According to MEAM (force field), NiCu in Cmmm has a volume of 11.4 Å³/atom. At the MACE-MPA-0 (machine-learned potential) level, orthorhombic barium hydride shows a volume of 18.3 Å³/atom. As measured, it has a volume of 18.54 Å³/atom (diffraction). At the PBE level, the Mn-Fe-Co compound MnFe6Co in P4/mmm, #123 (P4/mmm chemical order, 100% hetero-pairs) shows a volume of 11.4 Å³/atom. At the PBEsol level, GaCl2 in Pnna shows a volume of 26.5 Å³/atom. Experiment gives it a volume of 27.92 Å³/atom (diffraction). According to PBEsol, TaNb3P4 in Cc (Cc order with 38% unlike pairs) has a volume of 15.5 Å³/atom. At the MACE-MPA-0 (machine-learned potential) level, Mg4As2O9 in P-3, #147 (P-3 chemical order, 25% hetero-pairs) shows a volume of 12.0 Å³/atom. According to GFN1-xTB (tight binding), ordered Sn0.25Si0.25Ge0.5 in Fmm2, #42 has a volume of 26.7 Å³/atom. At the PET-MAD-S 1.6 (machine-learned potential) level, Ga4Al3N3As4 in R3m shows a volume of 17.4 Å³/atom.